Formula & Symmetry & Case & experiment & Theory & Remark & K_0 [GPa] \\
\hline
GaAlAs2 & P3m1 & - & - & PBE & - & 63 \\
TiSiC2 & P3m1 & - & - & PET-MAD-S 1.6 (machine-learned potential) & - & 183 \\
SnSi5 & P3m1 & keeping the GeSi5 lattice & - & PET-MAD-S 1.6 (machine-learned potential) & - & 109 \\
SrPbHf2O6 & Pmm2 & - & - & MACE-MPA-0 (machine-learned potential) & - & 149 \\
zinc blende ZnS & - & - & bulk modulus 78 GPa (cubic, 293 K, polycrystal average from single-crystal data) & revPBE+D3(BJ) & - & 79 \\
Th2N2Se & I4/mmm & - & - & PBEsol & - & 88 \\
beta-LiPb & Pm-3m & - & - & PBEsol & - & 37 \\
FeAl & Pm-3m & - & bulk modulus 152 GPa (B2) & EAM (force field) & - & 80 \\
Pt12ZnAl3 & P4/mmm & - & - & PET-OMat-S (machine-learned potential) & - & 207 \\
zinc blende InBi & - & - & - & LDA & - & 40 \\
Fe2CoPd & P4/mmm & - & - & EAM (force field) & - & 156 \\
2H-SiC & P63mc & starting prototype: wurtzite & SiC (β, F-43m): bulk modulus 220 GPa & EDIP (force field) & - & 226 \\
Mn3S4 & Fd-3m & - & - & PET-OMat-S (machine-learned potential) & not the ground state & 22 \\
r-BN & - & - & bulk modulus 33.4 GPa (rhombohedral, energy-dispersive XRD) & LDA & - & 143 \\
Te & Pm-3m & - & Te (P3121): bulk modulus 23.3 GPa (298 K) & r2SCAN & - & 54 \\
InAlAsBi & Pmm2 & - & - & PET-OMat-S (machine-learned potential) & - & 43 \\
h-WO3 & P6/mmm & - & WO3 (P21/c): bulk modulus 27 GPa & PBEsol & - & 186 \\
NaCl-type ThS & - & - & bulk modulus 145 GPa (powder, isothermal, static compression) & MACE-MPA-0 (machine-learned potential) & - & 114 \\
CaCdGeP2 & P63mc & - & - & PBE & - & 50 \\
Ba2SrZr3O9 & P4/mmm & - & - & SevenNet-l3i5 (machine-learned potential) & - & 150 \\
MnNi6Pt & P4/mmm & - & - & MACE-MPA-0 (machine-learned potential) & - & 196 \\
Ru & Fm-3m & - & Ru (hcp, P63/mmc): bulk modulus 327 GPa & PBE & - & 308 \\
BaFe2SnO6 & P4/mmm & - & - & PET-OMat-S (machine-learned potential) & - & 140 \\
Mo & Im-3m & - & bulk modulus 273 GPa (bcc, powder, 300 K, synchrotron XRD in diamond anvil cell) & EAM (force field) & - & 261 \\